Computed values

formula & symmetry & system & functional & result & expt. \\
\hline
NiAs-type PtBi & P63/mmc & - & DFT-PBEsol & unit-cell parameter a 4.365 angstrom; c-axis length 5.482 angstrom & a = 4.315, c = 5.49 Å (NiAs type) \\
ScYAlN₃(112̄0) slab & P3m1 & d_slab = 9.5 Å & DFT-PBEsol & calculated minimum direct band gap 1.290 eV & - \\
HfMoCN & P3m1 & O dopant on a N site (ON), 1 of 9 replaced & DFT-r2SCAN & unit-cell parameter a 2.988 angstrom; c-axis length 5.773 angstrom; average distance from the dopant site to its 6 nearest neighbors 2.279 angstrom; relative change in volume per atom 0.163 % & - \\
HgZnSeS & R3m & - & DFT-PBE & bulk elastic modulus 51 GPa & - \\
rhombohedral LaAlO₃(112̄0) slab & - & d_slab = 10.7 Å & DFT-HSE06 & calculated energy gap 5.2 eV & bulk LaAlO3 (R-3c): band gap = 5.6 eV (single crystal, optical measurement) \\
Li₂NbBiO₆ & R3̄ & - & DFT-r2SCAN & bulk elastic modulus 136 GPa & - \\
Ge₁₁Si & P1 & - & DFT-PBE & unit-cell parameter a 4.066 angstrom; unit-cell edge length b 7.023 angstrom; c-axis length 10.73 angstrom & - \\
CoCl₂ & C2/m & - & DFT-HSE06 & largest on-site spin moment 2.690 μ_B & CoCl2 (R-3m): ordered moment = 3 μB (for Co, neutron diffraction) \\